ordered Sc<sub>0.75</sub>Ga<sub>0.25</sub>N (space group C2/c) | DFT-r2SCAN | atomic volume: 10.9 Å^3/atom
LaAlO<sub>3</sub> (lanthanum aluminum oxide) (space group I4/mcm) | DFT-PBEsol | atomic volume: 10.8 Å^3/atom [experimental value: LaAlO3 (Pm-3m): volume = 11.11 Å³/atom (diffraction)]
ordered MoGe<sub>0.5</sub>Sn<sub>0.5</sub> (space group P-6m2), at 4 GPa | WC (remark: doubtful) | density of states at the Fermi level: 0.632 states/eV per atom | ⟨v<sub>F</sub>⟩: 2.811 10⁵ m/s
Mg<sub>3</sub>SeTe<sub>2</sub> (space group Imm2) | DFT-PBEsol | atomic volume: 30.8 Å^3/atom
ordered Hf<sub>0.75</sub>Zr<sub>0.25</sub>S<sub>1.25</sub>Se<sub>0.75</sub> (space group Cm), (100) plane strained biaxially by -0.5% | r2SCAN+D3(BJ) | first-shell Zr bond distance (max.): 2.682 Å | ε<sub>⊥</sub> (normal to the (100) plane): 0.224 %
Pb<sub>3</sub>Ti<sub>2</sub>SnO<sub>9</sub> (lead titanium tin oxide) (space group P4mm) | DFT-PBEsol | atomic volume: 12.9 Å^3/atom
NdFeNi4 (space group P-6m2) | SevenNet-l3i5 (machine-learned potential) | atomic volume: 14.3 Å^3/atom
perovskite NaMoO<sub>3</sub> | DFT (LDA) | atomic volume: 11.1 Å^3/atom
Sc<sub>2</sub>InAl<sub>3</sub>N<sub>6</sub> (scandium indium aluminum nitride) (space group C2/m) | LAK (remark: doubtful) | effective mass of electrons: 0.35 mₑ
Nb2AgCu (space group P4mm) | PET-MAD-S 1.6 (machine-learned potential) | frequency of the lowest Γ-point optical mode (negative values denote imaginary frequencies): 122.5 1/cm
ZrSiO<sub>4</sub> (space group F-43m) | DFT-r2SCAN | theoretical min. direct gap: 5.446 eV
SiC (space group Pmm2), (010) plane strained biaxially by +1.2% | DFT-r2SCAN | atomic volume: 10.8 Å^3/atom [experimental value: unstrained SiC (R3m): volume = 10.33 Å³/atom (diffraction)]